Calculated properties

half-Heusler TiPtGe [F-43m, no. 216], palladium-on-titanium substitution, site fraction 1/8; r2SCAN; unit-cell edge length a: 5.963 Å; mean distance between the dopant and its 4 nearest neighbours: 2.629 Å; lattice volume change on a per-atom basis: 0.691 %
MgCd$_6$Te$_7$ [R3m, no. 160]; r2SCAN; unit-cell edge length a: 4.629 Å; unit-cell edge length c: 79.29 Å
TaMo [I4/mmm], Ti substituting for Ta (8-fold site), 1 in 16; r2SCAN; unit-cell edge length a: 4.533 Å; unit-cell edge length c: 12.96 Å; mean distance between the dopant and its 8 nearest neighbours: 2.812 Å; lattice volume change on a per-atom basis: -0.244 %
Ca$_3$LaPd$_4$ [P4/mmm, no. 123]; r2SCAN; unit-cell edge length a: 3.568 Å; unit-cell edge length c: 14.07 Å
Ca$_4$BiTe$_2$Br [I4/mmm, no. 139]; HSE06; unit-cell edge length a: 6.343 Å; unit-cell edge length c: 12.89 Å; ρ: 4.508 g/cc; mean nearest-neighbour distance: 3.146 Å; minimum atomic pair distance r$_{min}$: 3.101 Å
K$_2$Mg$_2$AsBi [P4mm, no. 99]; HSE06; unit-cell edge length a: 4.721 Å; unit-cell edge length c: 8.152 Å; ρ: 3.755 g/cc; mean nearest-neighbour distance: 3.068 Å; average nearest-neighbor distance around Bi (CN = 4): 2.942 Å
β-B$_3$Si, cobalt-on-boron substitution (site 4 of 4), site fraction 1/48; HSE06; unit-cell edge length a: 8.305 Å; unit cell dimension b: 12.51 Å; unit-cell edge length c: 6.265 Å; mean distance between the dopant and its 6 nearest neighbours: 1.997 Å; lattice volume change on a per-atom basis: 0.528 %
B2 NiMn, cadmium-on-manganese substitution, site fraction 1/16; r2SCAN; unit-cell edge length a: 2.930 Å; mean distance between the dopant and its 8 nearest neighbours: 2.611 Å; lattice volume change on a per-atom basis: 1.097 %
AgAlS$_2$ [Pna2$_1$, no. 33], selenium-on-sulfur substitution (site 2 of 2), site fraction 1/16; r2SCAN; unit-cell edge length a: 6.628 Å; unit cell dimension b: 8.028 Å; unit-cell edge length c: 6.469 Å; mean distance between the dopant and its 4 nearest neighbours: 2.524 Å; lattice volume change on a per-atom basis: 0.939 %
VPO5 [P4/nmm]; HSE06+D3; unit-cell edge length a: 6.154 Å; unit-cell edge length c: 4.354 Å; ρ: 3.261 g/cc; mean nearest-neighbour distance: 1.537 Å; average interlayer spacing: 4.354 Å
Sn$_2$TiO$_4$ [P4$_2$/mbc, no. 135]; HSE06; unit-cell edge length a: 8.540 Å; unit-cell edge length c: 5.914 Å; vs expt.: a = 8.492, c = 5.923 Å (X-ray diffraction)
K$_3$WO$_3$F$_3$ [R3, no. 146]; HSE06; unit-cell edge length a: 6.250 Å; unit-cell edge length c: 15.56 Å